Calculations on Li6PAs (P-6m2) (+4.5% biaxial strain in the (10-10) plane) with optB86b-vdW yield an electron band mass of 0.31 m0.

Calculations on CuGaSSe (Cc) with PET-OMat-S (machine-learned potential) (remark: without LO-TO splitting) yield a highest optical phonon frequency at Γ of 318 cm^-1.

With GGA-PBE, we obtain for Co2PtPd (P4mm) (-2.4% biaxial strain in the (110) plane) a lattice strain perpendicular to the (110) planes of 2.639 %.

With LDA, we obtain for CoPtSi2 (P2_1) a density of states within about 0.2 eV of the Fermi energy of 0.405 states/eV per atom.

With PET-MAD-S 1.6+D3(BJ) (machine-learned potential), we obtain for Ga4TeSe2S (R3m) a cell volume per atom of 24.9 Å3/atom.

Calculations on NbWO4 (I-4m2) with rev-vdW-DF2 yield a density of states within about 0.2 eV of the Fermi energy of 0.241 states/eV per atom.

Calculations on SiGe (Imm2) with vdW-DF2 yield a calculated direct gap E_g,dir of 0.676 eV.

Calculations on C40 CrSi2 (-0.75% biaxial strain in the (0001) plane) with GGA-PBEsol (remark: without LO-TO splitting) yield a highest optical phonon frequency at Γ of 488 cm^-1. As measured, CrSi2 (P6222) has a highest zone-centre phonon of 456 cm⁻¹ (the highest Raman-active mode, at 295 K, by Raman spectroscopy, on a single crystal).